Simulation summary

We ran PET-MAD-S 1.6 (machine-learned potential) on monoclinic hafnium zirconium niobium nitride HfZr₄Nb₂N₇ (C2/m) and found that its bulk modulus B is 223 GPa.

When trigonal sodium tantalum niobium oxide Na₃TaNb₂O₉ (P3̄m1) is calculated with GGA-PBE, the formation energy from the elements is -2.57 eV/atom.

When monoclinic In₃GaSbN₃ (Pm) is calculated with PET-OMat-S (machine-learned potential) (remark: doubtful: the cell and its end members may not have kept one structure), the enthalpy of mixing ΔH_mix from the Pm end members In₃GaN₄ and In₃GaSb₄ is 177.7 meV atom⁻¹.

We ran GGA-PBE on rhombohedral sodium copper silver oxide Na₆CuAgO₄ (R3̄) and found that its conduction-band effective mass is 0.77 m_e.

When the (010) facet of orthorhombic cadmium orthosilicate (Pbam) (9.7 Å slab) is calculated with HSE06+D4, the calculated minimum vertical band gap is 1.959 eV.

We ran GGA-PBEsol on tetragonal lanthanum iridium nickel arsenide LaIrNiAs₂ (P4/nmm) and found that its calculated band gap is 0.00 eV.

When the (100) facet of orthorhombic Ag-Cu-Au-Sn compound AgCuAu₂Sn₂ (Immm) (6.1 Å slab) is calculated with PW91, the vacuum work function is 4.17 eV.

When monoclinic MgZnGe₂O₆ (Cm) is calculated with SevenNet-0 (machine-learned potential), the Debye temperature Θ_D from the average sound velocity is 428.7 K.

When monoclinic GaAl₅As₅P (Cm) is calculated with r²SCAN, the electronic DOS in a window of about ±0.4 eV centered on the Fermi energy is 0.223 states/eV per atom.

When the (100) facet of orthorhombic TiNiGeSi (Pmn2₁) (5.8 Å slab) is calculated with BLYP, the vacuum work function is 3.92 eV.

We ran GGA-PBEsol on MgCdS2 (P3m1) and found that its calculated largest E_g near the Fermi energy is 1.899 eV and its calculated gap between the highest occupied and lowest unoccupied levels is 1.899 eV.

We ran HSE06@PBE on the (010) facet of monoclinic SnGe₂SeTe₂ (Cm) (8.3 Å slab) and found that its IP is 4.85 eV.

We ran DFT-LDA on the (112̄0) facet of rhombohedral SnGeSeTe (R3m) (8.3 Å slab) and found that its surface energy σ is 0.46 J/m2.

When the (100) surface of stishovite (SiO2) (P42/mnm) (6.4 Å film) is calculated with DFT-LDA, the calculated minimum vertical band gap is 4.936 eV. Measurements on bulk SiO2 (P42/mnm) find an optical gap of 8.75 eV (single crystal, 290 K, optical absorption threshold).

When the (112̄0) facet of trigonal Ru-Co-Cu compound RuCoCu₂ (P3m1) (7.7 Å slab) is calculated with r²SCAN, the electronic DOS in a window of about ±0.2 eV centered on the Fermi energy is 0.699 states/eV per atom, the electron spin polarization in an energy window around E_F is -8.06 % and the maximum local spin moment is 2.070 Bohr magnetons.

We ran revPBE on rhombohedral lanthanum yttrium aluminum oxide LaYAl₂O₆ (R32) and found that its conduction-band effective mass is 1.35 m_e.